r2SCAN+rVV10 gives V5GeB2 [I4/mcm] a total magnetic moment per atom of 0.00 μB per atom.

r2SCAN+rVV10 predicts that Pr4GeSbTe2 [P2/m] has a formation enthalpy of -1.55 eV per atom.

HSE06 predicts that indium niobate (InNbO₄) [P2/c, #13] has a calculated smallest direct gap of 4.94 eV.

PBEsol, with HSE06's band energies predicts that Mg₂Al₂Se₅ [P3̄m1, #164] has a relative contribution of acoustic modes to the resistivity of holes, to the nearest 5% of 0.00 %, a hole transport relaxation time τh of 13 fs, a hole mobility μh along the tetragonal, trigonal or hexagonal c axis of 0.0 cm2/V·s, a hole mobility μh along the most favorable axis, calculated with full matrix elements of 35 cm2/V·s, an absolute value of the Seebeck coefficient S at p = 10¹⁸ cm⁻³ (p-type, same model) of 430 μV K⁻¹ and a density of states effective mass m*d of holes from HSE06 bands of 1.21 m_e.

r2SCANh predicts that Sr₃Al₂As₄ [C2/c, #15] has a static relative permittivity of 14.9.

HSE06 predicts that Cu3PSe4 [Pmn21] has a calculated smallest direct gap of 1.07 eV and a calculated band gap with SOC of 1.01 eV. Measurements on Cu3PSe4 (Pmn21) find a band gap of 1.35 eV (optical band gap).

r2SCAN+rVV10 with the gap of HSE06, with independent particles gives nickel oxide (NiO) [Fm3̄m, #225] a 193 nm k value of the film of 2.22 and a film refractive index at 193 nm of 2.03.

HSEsol predicts that MgAl2SnAs4 [I-42m] has a formation enthalpy of -0.48 eV per atom.

r2SCAN0 predicts that Sr2HfO4 [P42/ncm] has a calculated smallest direct gap of 6.66 eV, a ρ_calc of 6.59 g/cm3 and an energy above the convex hull of competing phases of 13 meV atom⁻¹.

r2SCAN+rVV10 gives LaPrS₃ [Pnma, #62] a ρ_calc of 5.08 g/cm3 and an energy above the convex hull of competing phases of -5 meV atom⁻¹.

r2SCAN+U predicts that Cu2FeO2(BO3) [P21/c] has a cell volume per atom of 9.8 A^3/atom.

r2SCAN+rVV10 gives yttrium(III) selenide (Y₂Se₃) [Fddd, #70] a phononic thermal conductivity κph parallel to the crystallographic a axis at 300 K from the BTE at the r2SCAN level of 3.72 W/(m·K), a BTE-calculated b-direction phonon thermal conductivity κph at 300 K in r2SCAN of 3.43 W/(m·K), a κL,c(300 K) from DFT (r2SCAN) + phonon BTE of 3.47 W/(m·K), a mean free path above which phonons carry half of the heat at 300 K (Boltzmann transport, r²SCAN) of 56.4 nm, an isotope-pure κph at T = 300 K, averaged over directions (BTE, r2SCAN) of 3.58 W/(m·K) and a 4-phonon to total scattering rate ratio for heat-carrying modes (phonon BTE, r2SCAN, 300 K) of 4.4 %.

derived from AMSET without the carriers' screening of phonons (r2SCAN's bands fitted to HSE06's, with spin-orbit coupling), and from the phonons' Boltzmann equation (r2SCAN) predicts that Zn₂Si₂SbAs₃ [C2, #5] has a maximum n-type thermoelectric figure of merit at 300 K using the computed κL of 0.0198.

r2SCAN gives Ti3C2 [R-3m] a bulk elastic modulus of 167 GPa.

r2SCAN predicts that Sr₃Pd₃In [Cmcm, #63] has a bulk elastic modulus of 49 GPa.

r2SCAN+rVV10 gives hafnium tungstate (HfW₂O₈) [C2/c, #15] a total magnetic moment per atom of 0.00 μB per atom.